Calculated properties

formula	space group	case	experiment	method	average volume per atom [Å^3/atom]
Zr2CN	P4/mmm, No. 123	P4/mmm order with 22% unlike pairs	-	DFT (PBE)	13
Pb3La5	P6_3/mcm, No. 193	-	-	PET-MAD-S 1.6 (machine-learned potential)	35
ZrS	P4/nmm	+1% biaxial strain in the (100) plane	unstrained ZrS (P4/nmm): volume 19.88 Å³/atom (diffraction)	DFT (PBE)	18
platinum (Pt)	Im-3m, No. 229	-	Pt (Fm-3m): volume 15.08 Å³/atom (diffraction)	DFT (PBEsol)	15
ordered Sn0.5Ge0.5Sc2Te4	C222, No. 21	+3% biaxial strain in the (001) plane	-	PET-OMAD-S (machine-learned potential)	30
infinite-layer SrCuO2	P4/mmm	-	-	MACE-MPA-0 (machine-learned potential)	14
AlGaBiInSb4	Aem2, No. 39	-1% biaxial strain in the (100) plane	-	DFT (PBEsol)	33
MnCaSb2	I4/mmm, No. 139	at 8 GPa	-	MACE-MPA-0 (machine-learned potential)	22
AlInO3	Pm-3m, No. 221	-	-	DFT-LDA	10
In3AuNi2	Cmmm, No. 65	-	-	DFT (PBE)	19
Sn5Ni3Er2	Ibam, No. 72	-	-	DFT (PBE)	21
Pt3Co3Mg2C2	P-4m2, No. 115	-	-	MACE-MPA-0 (machine-learned potential)	13
GaB5As6	Pmm2, No. 25	-3% uniaxial strain along [001]	-	r2SCAN meta-GGA	15
Al2Cr3TiC2	P3m1, No. 156	-	-	PET-OMAD-S (machine-learned potential)	11
ordered Hf0.75Zr0.25O2	Pmm2, No. 25	-	-	PET-OMAD-S (machine-learned potential)	11
HfTiWSi6	P2	-	-	optB88-vdW	15
ordered Zr0.5Ti0.5Si	P2/m, No. 10	-	-	DFT (PBE)	16
zinc blende aluminum arsenide	F-43m, No. 216	+2.4% uniaxial strain along [001]	unstrained AlAs (F-43m): volume 22.67 Å³/atom (diffraction)	DFT-LDA	23
InYBa2Se5	Cmc2_1, No. 36	-1% biaxial strain in the (001) plane	unstrained InYBa2Se5 (Cmc21): volume 29.37 Å³/atom (153 K, diffraction)	r2SCAN meta-GGA	30
ordered CdS0.5Se0.5	P-4m2, No. 115	P-4m2 order with 33% unlike pairs	-	DFT (PBEsol)	26
MoTiNbN3	Amm2, No. 38	-1.6% biaxial strain in the (001) plane	-	optB88-vdW	10
V3Ag2Y2O10	I4/mmm, No. 139	-	-	PBE+U	13
Sc2GaN3	Immm	-	-	PET-OMAD-S (machine-learned potential)	11
L10 ZnPd	P4/mmm, No. 123	-	volume 14.06 Å³/atom (diffraction)	r2SCAN meta-GGA	14